- tetragonal RbMg$_2$AsS (space group I-4m2, no. 119): mBJ+SOC calculated bandgap 1.90 eV
- cubic rubidium lead tribromide (space group Pm-3m, no. 221), at 6 GPa: WC m$_h$* (harmonic average over directions) 0.062 m_0
- rhombohedral Ge$_3$Si$_{11}$ (space group R3m, no. 160), +0.5% uniaxial strain along [0001]: revTPSS volume 20.8 A^3/atom
- monoclinic Ba$_2$VFeO$_5$ (space group Cc, no. 9): PBE+U calculated gap between occupied and unoccupied bands at the sampled k-points (may overestimate the band gap, reported as 0 below 0.1 eV) 1.62 eV
- 6H-SiC (space group P63mc), +1.5% uniaxial strain along [0001]: Tersoff (force field) energy difference ΔE with respect to the unstrained lattice 3.793 meV/atom, axial stress under uniaxial loading (tensile positive) 7.768 GPa
- cubic Cs$_2$CdHgCl$_6$ (space group Fm-3m, no. 225): PBE ΔH$_f$ -1.34 eV/atom
- rhombohedral AlBNP (space group R3m, no. 160): PBE+D3(BJ) lattice parameter a 3.152 Å, c-axis length 15.85 Å, ρ 3.025 g/cc, average nearest-neighbor distance ⟨d$_{NN}$⟩ 1.765 Å
- low quartz (silicon dioxide), +1% uniaxial strain along [11-20]: PET-MAD-S 1.6 (machine-learned potential) volume 12.7 A^3/atom [experimental value: unstrained SiO2 (P3221): volume 12.56 Å³/atom (298 K, diffraction)]
- LiScCo4Se8 (space group F-43m): r2SCAN min. optical phonon freq. at Γ (imag. as negative) 91.24 cm^-1
- 1T-palladium disulfide: r²SCAN+rVV10 density of electronic states g(E) within roughly 0.2 eV on either side of the Fermi level 0.240 states/eV per atom, average Fermi velocity 3.747 10⁵ m/s
- trigonal sulphur (space group P3$_1$21, no. 152): PBE (remark: without LO-TO splitting) highest optical phonon frequency at Γ 486 cm^-1 [experimental value: S (Fddd): highest zone-centre phonon 477 cm⁻¹ (the highest of the modes with A_g symmetry, below 20 K, by vibrational spectroscopy)]
- trigonal YScAl$_2$O$_6$ (space group P-3m1, no. 164), -2.4% biaxial strain in the (10-10) plane: CHGNet 0.3.0 (machine-learned potential) energy difference ΔE with respect to the unstrained lattice 9.861 meV/atom, ⟨σ$_∥$⟩ (tension positive) -5.926 GPa
- PdPtTe2 (space group P-3m1), at 3 GPa: revPBE calculated bandgap 0.00 eV
- trigonal Mn$_2$BiBr (space group P3m1, no. 156): LDA ΔH$_f$ 0.38 eV/atom
- tetragonal Ag$_2$ZnO$_4$ (space group I4$_1$/a, no. 88): HSEsol calculated minimum direct band gap 2.250 eV
- hexagonal NiFe$_9$ (space group P-6m2, no. 187): r2SCAN density of electronic states g(E) within roughly 0.2 eV on either side of the Fermi level 1.060 states/eV per atom, spin polarization P close to the Fermi level -74.92 %, maximum local spin moment 2.769 μB [experimental value: Fe0.9Ni0.1 (alloy, Im-3m): ordered moment 2.41 μB (polycrystal, for Fe, 298 K, disordered, neutron scattering)]
- monoclinic Y$_2$HfSiO$_7$ (space group Cm, no. 8), +1% uniaxial strain along [001]: PBE (remark: doubtful) m$_h$* (harmonic average over directions) 1.684 m_0
- MoMn4SiC (space group Cmc21): PBE volume 11.1 A^3/atom
- rhombohedral PtAgCu$_2$ (space group R-3m, no. 166): PET-OMat-S (machine-learned potential) volume 14.4 A^3/atom
- hexagonal ordered Ta$_{0.5}$Nb$_{0.5}$C (space group P-6m2, no. 187): PET-OMat-S (machine-learned potential) ΔH$_f$ -0.41 eV/atom
- orthorhombic ordered Sn$_{0.75}$Ge$_{0.25}$O$_2$ (space group Immm, no. 71): HSE06@PBE calculated bandgap 2.34 eV
- VHfCN (space group R3m): r2SCAN volume 10.4 A^3/atom
- rhombohedral PbCdSSe (space group R3m, no. 160): PET-OMAD-S (machine-learned potential) volume 23.8 A^3/atom
- wurtzite Si$_{0.5}$Ge$_{0.5}$: r²SCAN+rVV10 ΔH$_f$ 0.04 eV/atom